Computed values

Within Stillinger-Weber (force field), Cd<sub>2</sub>Zn<sub>5</sub>S<sub>7</sub> (R3m, rhombohedral) is found to have an elastic constant C<sub>44</sub> of 26.82 GPa, a Poisson's ratio (Voigt–Reuss–Hill average) of 0.323, a longitudinal acoustic velocity (polycrystalline average) of 5.364 km s⁻¹, a polycrystalline transverse sound velocity of 2.745 km s⁻¹ and an elastic-constant Debye temperature T<sub>D</sub> of 331.1 K.
C<sub>6</sub>H<sub>12</sub>N<sub>2</sub>O<sub>8</sub> (P-1, triclinic) (at 6 GPa) was studied in r²SCAN+D3(BJ), where its directionally averaged hole effective mass (harmonic mean) equals 1.801 m_e.
La<sub>8</sub>P<sub>4</sub>Se<sub>2</sub>S (C2/m, monoclinic) (uniaxially strained by -1.6% along [010]) was studied in MACE-MPA-0 (machine-learned potential), where its total energy per atom referenced to zero strain equals 3.257 meV/atom and its uniaxial tensile stress (negative in compression) equals -2.307 GPa.
Ag<sub>2</sub>Zn<sub>2</sub>AlGaSe<sub>6</sub> (P1, triclinic) (uniaxially strained by -3% along [010]) was studied in HSE06, where its cell volume per atom equals 24.1 Å3/atom.
Hg3Zn4Te7 (Cm) was studied in r²SCAN, where its E<sub>f</sub> equals -0.40 eV atom⁻¹.
Within HSE12s, Na<sub>2</sub>PbSiSe<sub>4</sub> (I-42m, tetragonal) is found to have a calculated energy gap of 2.65 eV.
VRh8 (I4/mmm) was studied in r²SCAN, where its E<sub>f</sub> equals -0.19 eV atom⁻¹.
As<sub>3</sub>SeS<sub>2</sub>Cl<sub>3</sub> (P1, triclinic) (ordered, space group P1, 33% unlike pairs) was studied in rVV10, where its relative energy vs. R3 ordering equals 76.18 meV/atom.
LiCd<sub>2</sub>GaTe<sub>4</sub> (I-4, tetragonal) was studied in MGGAC (remark: doubtful), where its electron effective mass m* equals 0.29 m_e.
Within r²SCAN+D4, silver aluminum diselenide (Ibam, orthorhombic) is found to have an electron effective mass m* of 0.23 m_e.
Within GGA-PBEsol, Mn<sub>5</sub>Fe (Amm2, orthorhombic) is found to have an E<sub>f</sub> of -0.05 eV atom⁻¹.
SrCd<sub>2</sub>As<sub>2</sub> (P-3m1, trigonal) (uniaxially strained by +1.6% along [0001]) was studied in r²SCAN, where its length of lattice vector a equals 4.466 Å, its lattice parameter c equals 7.570 Å, its volumetric mass density equals 5.871 g cm⁻³, its mean NN distance equals 2.822 Å, its minimum first-shell coordination distance d<sub>min</sub> of Sr equals 3.209 Å and its maximum distance from Sr to its first-shell neighbors equals 3.209 Å. Experimentally, unstrained SrCd2As2 (P-3m1) has a = 4.46, c = 7.42 Å.